B₂PAs (P4̄m2, no. 115), uniaxially strained by -3.6% along [100], zero transverse strain by r2SCAN meta-GGA => calculated electronic band gap 0.9 eV
GaPOSe₃ (P1, no. 1) by MN12-SX => calculated electronic band gap 3.1 eV
AgPtNiZn (I-4m2) by AM05 => calculated electronic band gap 0.0 eV
WMn₂Pt (P4/mmm, no. 123), under uniaxial strain of +0.8% in the [110] direction by WC => calculated electronic band gap 0.0 eV
MgCdSSe (R3m) by mBJ => calculated electronic band gap 2.6 eV
zinc-blende CdSe by HSE06 hybrid DFT => calculated electronic band gap 1.5 eV; vs experimental value: band gap = 1.67 eV (zincblende)
TaRu₂ (P6̄m2, no. 187) by HSE06 hybrid DFT => calculated electronic band gap 0.0 eV
Ba2CaV2O8 (R-3m) by r2SCAN+D3(BJ) => calculated electronic band gap 4.2 eV
BaS₂ (Immm, no. 71), +3.6% biaxial strain parallel to (010), zero out-of-plane strain by GAM => calculated electronic band gap 1.4 eV; vs experimental value: BaS2 (C2/c): band gap = 2.72 eV (nanostructure, diffuse reflectance)
Hg₂Al (P2₁/m, no. 11) by HSE06 hybrid DFT (remark: doubtful: it relaxed to a cell whose proportions differ from the given one's by over 8%) => calculated electronic band gap 0.0 eV
Ni₆SiAs (P4/mmm, no. 123), using the Ni₆SiSb cell parameters by HISS => calculated electronic band gap 0.0 eV
Be₂V (P6₃/mmc, no. 194), using the Be₂Mo cell parameters by HSE06 hybrid DFT => calculated electronic band gap 0.0 eV
V4AuAlC2 (P-6m2) by HSE06 hybrid DFT => calculated electronic band gap 0.0 eV
Sc₂ZnTiO₆ (R3̄, no. 148) by B1WC => calculated electronic band gap 4.6 eV
MgScCu (P6̄2m, no. 189), using the MgScRh cell parameters by optB86b-vdW => calculated electronic band gap 0.0 eV
CaCdSe2 (R-3m), on the lattice of CaMgSe2 by HSE06 hybrid DFT => calculated electronic band gap 2.8 eV